First-principles data

With r2SCAN, we obtain for the (10-12) surface of ThHf2N3 (space group P-3m1) a work function Φ of 2.32 eV.
Calculations on Sr2SiS4 (space group P21/m) with G0W0 with spin-orbit coupling yield a computed electronic band gap of 4.88 eV. Experiment gives it an optical gap of 4.35 eV (roughly, the onset of absorption, at an unstated temperature, by diffuse reflectance, on a powder).